Simulation summary

According to DFT-PBEsol, barium metatantalate (BaTa2O6) (P-31m, No. 162) (-1.5% (11-20) biaxial strain) has a computed E_gap of 4.3 eV. In the lab, unstrained BaTa2O6 (orthorhombic) shows a band gap of 4.1 eV. According to MACE-MPA-0 (machine-learned potential), Ta2TiCo9 (P-3m1) has a Voigt–Reuss–Hill shear modulus of 103.6 GPa, a polycrystalline Young's modulus (Hill) of 269.0 GPa, a maximum zone-centre vibrational frequency of the computational cell of 279.9 cm^-1, a ΔE_mix vs. Pm-3m TiCo3 and Pm-3m TaCo3 of -2.925 meV atom⁻¹, a νH of 0.298 and a polycrystalline longitudinal sound velocity of 5.773 km/s. At the GW (G0W0@HSE06) level, WSSe (P-3m1) (-1.6% biaxial strain in the (0001) plane) shows a computed E_gap of 1.5 eV. As measured, WSSe (P3m1) has an optical gap of 1.9 eV (film, 1 layer, 0 K, photoluminescence). According to DFT-HSE06, AgCaKSSe (P-1, No. 2) has a computed E_gap of 3.4 eV. At the DFT-PBEsol level, SbAlPAs (P-4m2) shows a wavenumber of the lowest-lying optical phonon at the Brillouin zone centre (negative if imaginary) of -82.10 cm^-1. At the DFT-r2SCAN level, Ge2MgO8Zn3 (Cm, No. 8) shows a ρ of 6.119 g/cm3, an average distance from each atom to its closest neighbor of 1.931 angstrom, a cell length a of 9.664 angstrom, a lattice parameter b of 2.861 angstrom, a cell length c of 9.692 angstrom and a lattice parameter β (conventional cell) of 90.24 degrees. At the PBEsol+SOC level, Si3GeSn2 (I-4m2) shows a cell volume per atom of 25 Å^3/atom. According to DFT-r2SCAN, Li3NaSe4Sr2 (Cm, No. 8) has a harmonic average of the effective mass of holes over crystal directions of 0.625 m_0, a maximum zone-centre vibrational frequency of the computational cell of 353.7 cm^-1 and a ΔE_mix vs. P-3m1 Li2SrSe2 and P-3m1 Na2SrSe2 of 17.83 meV atom⁻¹. At the DFT-PBEsol level, BrCsIK (R3m, No. 160) (under uniaxial strain of -1% in the [0001] direction) shows a static εr of 6. At the DFT-r2SCAN level, CdKLiO2 (P3m1, No. 156) shows a cell volume per atom of 14 Å^3/atom. According to DFT-PBEsol, Sr2Y2O5 (C2/m) has a wavenumber of the lowest-lying optical phonon at the Brillouin zone centre (negative if imaginary) of 104.8 cm^-1, an average high-frequency dielectric constant of 3.957 and a static refractive index n(0) averaged over directions of 1.989. At the DFT-HSE06 level, AuInSn (F-43m) (remark: doubtful: it includes the strain energy of another functional's geometry) shows a formation energy per atom of -0.2 eV atom⁻¹.